Simulation summary

| crystal | space group | system | theory | mean atomic volume [Å³/atom] | experiment |
|---|---|---|---|---|---|
| hexagonal tungsten mononitride | P6_3mc | under biaxial strain of +1.2% in the (10-10) plane | PBEsol | 11.7 | unstrained WN (P-6m2): volume 10.23 Å³/atom (diffraction) |
| GaAl | C2/m | +3% biaxial strain in the (001) plane | r2SCAN | 17.1 | - |
| monoclinic lithium nickel hafnium sulfide (Li2NiHfS4) | P2/m | - | PET-OMat-S (machine-learned potential) | 17.1 | - |
| trigonal AlGa5P3As3 | P3m1 | at p = 4.5 GPa | PET-MAD-S 1.6 (machine-learned potential) | 20.4 | - |
| trigonal ordered Cd0.5Hg0.5Se0.5Te0.5 | P3m1 | under biaxial strain of -3% in the (0001) plane | SevenNet-l3i5 (machine-learned potential) | 32.4 | - |
| W4Hf3Si5 | Cm | -0.75% biaxial strain in the (001) plane | PET-OMAD-S (machine-learned potential) | 16.2 | - |
| hexagonal titanium orthosilicate | P-6m2 | - | PET-OMAD-S (machine-learned potential) | 20.5 | - |
| hexagonal lutetium | P6_3/mmc | - | r2SCAN | 29.1 | volume 29.50 Å³/atom (diffraction) |